DFT results

crystal & symmetry & system & method & atomic volume [Å3/atom] & observed \\
\hline
Ga$_{2}$ZnSeSTe$_{2}$ & #1 & -2% (100) biaxial strain & GGA-PBEsol & 25.2 & - \\
Nb-In compound Nb$_{3}$In & #123 & - & HISS & 18.6 & Nb3In (Pm-3n): volume = 18.64 Å³/atom (diffraction) \\
Sn$_{3}$PO$_{4}$F$_{3}$ & #146 & - & SevenNet-l3i5 (machine-learned potential) & 18.8 & volume = 17.34 Å³/atom (diffraction) \\
RbMoSO6 & P312 & - & MACE-MPA-0 (machine-learned potential) & 14.9 & - \\